First-principles data

C2Ge2PbSi3 (P3m1)
functional: GFN1-xTB (tight binding)
mean density of states in a window of roughly ±0.2 eV centred on EF: 0.221 states/eV per atom

SiSn (Cm)
functional: DFT (PBE)
mean density of states in a window of roughly ±0.2 eV centred on EF: 0.060 states/eV per atom

BaNb2O6Ta (Amm2)
functional: DFT (PBEsol)
mean density of states in a window of roughly ±0.2 eV centred on EF: 0.325 states/eV per atom

CCu3Hg (Pm-3m), ε_biax = -1.2% in the (001) plane
functional: r2SCAN meta-GGA
mean density of states in a window of roughly ±0.2 eV centred on EF: 0.279 states/eV per atom

Cu2NbTi (P4mm)
functional: DFT (PBEsol)
mean density of states in a window of roughly ±0.2 eV centred on EF: 0.544 states/eV per atom
average Fermi velocity: 3.518 10⁵ m/s

V2MnFe (P4/mmm)
functional: vdW-DF-cx
mean density of states in a window of roughly ±0.2 eV centred on EF: 0.968 states/eV per atom
average Fermi velocity: 2.485 10⁵ m/s
spin polarization ratio near the Fermi energy: 42.01 %
highest spin moment of any atom: 0.583 μB

Bi3ScSeTe2 (R3m)
functional: r2SCAN+D3(BJ)
mean density of states in a window of roughly ±0.2 eV centred on EF: 0.481 states/eV per atom

N3NbTi2 (P-3m1), uniaxial strain ∥ [0001]: +1.5%, transverse dimensions constant
functional: BLYP
mean density of states in a window of roughly ±0.2 eV centred on EF: 0.503 states/eV per atom
ΔE vs. the undeformed cell: 2.963 meV atom⁻¹
σ_uniaxial (tensile > 0): 6.248 GPa

InMnO3 (P6_3/mmc), (0001) in-plane biaxial strain of -2.4%, no out-of-plane cell relaxation
functional: TPSS
remark: not the ground state
mean density of states in a window of roughly ±0.2 eV centred on EF: 0.138 states/eV per atom
spin polarization ratio near the Fermi energy: -27.87 %
highest spin moment of any atom: 3.338 μB
expt.: unstrained InMnO3 (hexagonal manganite, P63cm): ordered moment = 3.25 μB (for Mn, 1.5 K, neutron powder diffraction)

Nb3W (Pmma)
functional: revPBE
mean density of states in a window of roughly ±0.2 eV centred on EF: 1.045 states/eV per atom

Ti2ZrMoSi4 (Pm), -1% uniaxial strain along [001]
functional: PW91
mean density of states in a window of roughly ±0.2 eV centred on EF: 0.573 states/eV per atom

CoNiSn2 (Pnnm)
functional: r2SCAN+rVV10
mean density of states in a window of roughly ±0.2 eV centred on EF: 0.538 states/eV per atom